Calculated properties

According to r2SCAN+rVV10, PdSnTe (space group P2$_1$3) has a formation enthalpy of -0.44 eV per atom.

At the DFT (LDA) level, the (103) Ti$_2$Ta surface (space group I4/mmm) shows an electron work function of 4.60 eV.

At the DFT-HSE06 level, Ru2TiSi (space group Fm-3m) shows a theoretical direct band gap of 1.25 eV.

At the r2SCAN, at 300 K with vibrations level, CaThNb$_2$O$_8$ (space group C2) shows a r2SCAN volume at room temperature including vibrational effects of 13.23 Å3/atom.

At the DFT-r2SCAN level, the (11$\bar{2}$3) surface of ReBr$_3$ (trirhenium nonabromide) (space group R$\bar{3}$m) shows a surface formation energy of 0.03 J/m^2.

At the r2SCAN+U level, CoTiTa2O8 (space group Cmmm) shows a magnetization M of 0.00 μB per atom.

At the DFT-r2SCAN level, α-RuP4 (space group P21/c) shows a volume of 15.5 Å3/atom. As measured, RuP4 (P-1) has a volume of 15.44 Å³/atom (diffraction).

According to Meep, on r2SCAN, Co$_3$RuB$_5$ (space group I4$_1$/amd) (gap: HSE06, wavelength: 248, period: 100, width: 30, height: 150) has a wire-grid polarizer extinction ratio at 248 nm of 39.4 dB and a 248 nm transmittance as a wire-grid polarizer of 43 %.

At the DFT-r2SCAN level, ZnGeTeO6 (space group P42nm) shows a density ρ of 6.41 g/cm3, a decomposition energy (negative if stable) of 10 meV/atom and a cohesive energy (E$_{coh}$) of 4.17 eV per atom.

At the DFT-r2SCAN level, fluorapatite (pentacalcium fluoride triphosphate) shows a magnetization M of 0.00 μB per atom.

At the G₀W₀@HSE06 with spin-orbit coupling level, Ca$_2$Pb (dicalcium plumbide) (space group Pnma) (start: HSE06) shows an energy margin of the class assignment at the G0W0 level of 0.38 eV and an E$_{inv}$ (G0W0, negative for inverted bands) of 0.38 eV.

According to HSEsol, Ag$_2$ZnO$_2$ (space group I4/mmm) has a theoretical direct band gap of 2.19 eV, a density ρ of 5.14 g/cm3 and a decomposition energy (negative if stable) of 92 meV/atom.

According to DFT-HSE06, ScMo(BO3)2 (space group R-3) has a theoretical E$_g$ of 3.66 eV.

At the DFT-r2SCAN level, TiGa$_3$ (space group Pm$\bar{3}$m) shows a G of 29 GPa and a Young's modulus of elasticity of 79 GPa.

At the DFT-r2SCAN level, LiCa$_2$AlSi$_2$ (space group P2$_1$/m) shows a volume of 20.8 Å3/atom.

At the DFT-r2SCAN level, the (111) spinel MnRh$_2$O$_4$ surface shows an electron work function of 4.17 eV.